ScSi in Pnma
functional: vdW-DF-cx
electronic density of states near the Fermi level (within about 0.2 eV): 0.505 states/eV per atom

Ti₃Te₄ in R3̄m, using the Sn₃Te₄ cell parameters
functional: rev-vdW-DF2
net magnetization: 0.5 μ_B/atom

Os4Au5 in I4/mmm
functional: LDA (VWN)
electronic density of states near the Fermi level (within about 0.2 eV): 0.834 states/eV per atom

Tl4CdHgSi2Te8 in P-42m
functional: r2SCAN meta-GGA
strong-absorption edge at α = 10 × 10⁴ cm⁻¹: 1.716 eV
optical reflectance for 589 nm light: 35.94 %
589 nm refractive index: 3.869
193 nm refractive index: 1.332
optical extinction coefficient at a wavelength of 193 nm: 2.203

NiPtCoFe in P2/m
functional: DFT-LDA
net magnetization: 1.3 μ_B/atom
experiment: Fe0.25Co0.25Ni0.25Pt0.25 (alloy, Fm-3m): saturation moment per atom 1.456 μB (50 K, isothermal magnetization curve)

VCdF₆ in Fm3̄m, magnetic moments reversed on every other (111) plane
functional: B1WC
highest spin moment of any atom: 0.974 μ_B

In2CoSn in F-43m
functional: SevenNet-0 (machine-learned potential)
lowest ω_opt(Γ) (< 0 if imaginary): -83.19 cm⁻¹

Zn₂MgSe₂Te in P3m1
functional: HSE06 hybrid DFT
calculated minimum direct band gap: 1.369 eV
hole effective mass mh* harmonically averaged over directions: 0.400 mₑ

cubic FeBaO₃ in Pm3̄m, -1.2% [111] uniaxial strain
functional: SCAN
electronic density of states near the Fermi level (within about 0.2 eV): 0.137 states/eV per atom
electron spin polarization in an energy window around EF: 58.84 %
highest spin moment of any atom: 3.440 μ_B

Zr₄B₂SbS in P6̄m2
functional: SevenNet-l3i5 (machine-learned potential)
remark: without LO-TO splitting
highest-frequency Γ mode without LO–TO splitting: 509 cm⁻¹

C6H11NO2 in P-1
functional: rVV10
remark: doubtful: the cell isn't fully relaxed
calculated bandgap: 4.7 eV

InSr in P6₃/mmc
functional: r2SCAN+D3(BJ)-ATM
enthalpy of formation: -0.4 eV per atom